DFT-PBE gives rocksalt tantalum carbide in Fm-3m, #225 (-0.75% uniaxial strain along [111]) an electronic DOS g(EF) of 0.320 states/eV per atom, an average vF of 9.625 10⁵ m/s and a σ (uniaxial, tension positive) of -3.230 GPa.
vdW-DF-cx gives Pt (platinum) in Fm-3m, #225 a volume of 15.2 Å^3/atom. In experiments on it, the volume is 15.08 Å³/atom (diffraction).
DFT-PBE gives Ge5Si3C2 in Cm a volume of 17.4 Å^3/atom.
PET-OMat-S+D3(BJ) (machine-learned potential) gives a two-dimensional (2D) nanosheet of SnS2 (tin disulfide) (+0.75% biaxial strain in its plane) (remark: without LO-TO splitting) an ω_max(Γ) of 352 1/cm.
rev-vdW-DF2 predicts that CdPSe3 in R-3, #148 (+1% biaxial strain in the (0001) plane) has a calculated band-gap energy of 0.95 eV. Measurements on unstrained CdPSe3 (R-3) find a band gap of 2.29 eV.
DFT (LDA) gives TiWSi in P-62m, #189 a calculated band-gap energy of 0.00 eV.
DFT (LDA) gives TiSnS4 in I-4, #82 (+3% uniaxial strain along [001]) (remark: doubtful) an εs of 14.0.
DFT-PBEsol predicts that CsRbAl2BrCl5 in Imm2 has a ρ_calc of 3.111 g cm⁻³, an average nearest-neighbour interatomic distance of 2.662 Å, a cell parameter a of 7.253 Å, a cell parameter along the b axis of 7.322 Å, a c-axis length of 10.64 Å and an average distance from the Al site to its 6 nearest neighbors of 2.605 Å.
HSE03 gives a sheet of WMoTe4 an electron affinity (EA) of 3.64 eV.
EAM (force field) gives TiTa2Co9 in P4/mmm, #123 a bulk modulus of 196 GPa.
LAK gives ordered MgSn0.5Ge0.5O3 in R3, #146 an electron effective mass m* of 0.34 m₀.
WC gives Li2I3 in R-3c a density of states within about 0.2 eV of the Fermi energy of 1.040 states/eV per atom.
DFT-r2SCAN predicts that Ta2NbN3 in P-62m has a density of states within about 0.4 eV of the Fermi energy of 0.097 states/eV per atom.
HSE06@PBE predicts that ordered Ge0.75Si0.25O2 in C2/m, #12 (+2.25% uniaxial strain along [100]) has a calculated direct band gap of 4.108 eV.
DFT (LDA) predicts that CuSn4 in Ccce, #68 has an enthalpy of formation of 0.08 eV/atom.
DFT-PBE predicts that beta-GaAlO3 (+1.2% biaxial strain in the (010) plane) has a directionally averaged hole effective mass (harmonic mean) of 4.553 m₀, an energy difference ΔE with respect to the unstrained lattice of 3.316 meV atom⁻¹ and a mean in-plane stress (negative in compression) of 4.571 GPa.
HSE06@PBE predicts that CdHgZn2S4 in P3m1 has a calculated direct band gap of 1.654 eV.
DFT-r2SCAN predicts that NaCuO in I4/mmm, #139 has a calculated direct band gap of 1.740 eV.
CHGNet 0.3.0 (machine-learned potential) gives NaLaAlTaO6 in F-43m, #216 a volume of 11.8 Å^3/atom.
DFT-r2SCAN predicts that TiSiC2 in P3m1, #156 (+1.5% uniaxial strain along [1-100]) has an average transverse strain of -0.331 %.
DFT-PBEsol predicts that In2GaYN4 in Pm, #6 (+2% uniaxial strain along [001], other dimensions held) has an energy difference ΔE with respect to the unstrained lattice of 3.748 meV atom⁻¹ and a σ (uniaxial, tension positive) of 4.442 GPa.
DFT (LDA) predicts that TiTaSiGe in Pmm2, #25 (remark: doubtful: it includes the strain energy of another functional's geometry) has an enthalpy of formation of -0.39 eV/atom.
r²SCAN+rVV10 predicts that NbAg in Cmmm, #65 has a volume of 17.3 Å^3/atom.
optB88-vdW gives Bi2S3 (bismuth sulfide) in R-3m, #166 (-1.5% biaxial strain in the (0001) plane) an energy difference ΔE with respect to the unstrained lattice of 3.640 meV atom⁻¹ and a mean in-plane stress (negative in compression) of -1.466 GPa.
SCAN gives Sb (antimony) in R-3, #148 a density of states within about 0.2 eV of the Fermi energy of 0.355 states/eV per atom.
PET-OMat-S (machine-learned potential) gives ordered Ge0.5Si0.5O2 in Cmmm, #65 (-1% uniaxial strain along [001]) an energy difference ΔE with respect to the unstrained lattice of 1.298 meV atom⁻¹ and a σ (uniaxial, tension positive) of -4.777 GPa.
MACE-MPA-0 (machine-learned potential) gives CsRbAg2F6 in P4/mmm (P4/mmm order with 67% unlike pairs) a volume of 18.0 Å^3/atom.
PET-MAD-S 1.6 (machine-learned potential) predicts that Na6NI3 in Fm-3m has a C11 of 34.67 GPa, a C12 of 4.93 GPa and a C44 of -3.07 GPa.
PET-OMat-S (machine-learned potential) predicts that AlNbO4 (aluminum niobate) in P-4m2, #115 has a volume of 10.3 Å^3/atom.
DFT-PBEsol predicts that V5MoN6 in P-6m2, #187 has a volume of 8.6 Å^3/atom.
PET-MAD-S 1.6 (machine-learned potential) gives wurtzite indium antimonide a volume of 35.0 Å^3/atom. Experiment gives InSb (F-43m) a volume of 33.85 Å³/atom (diffraction).
DFT-PBE gives cubic magnesium stannide (at 0.5 GPa) a volume of 26.1 Å^3/atom. In experiments on Mg2Sn (Fm-3m) at ambient pressure, the volume is 25.73 Å³/atom (diffraction).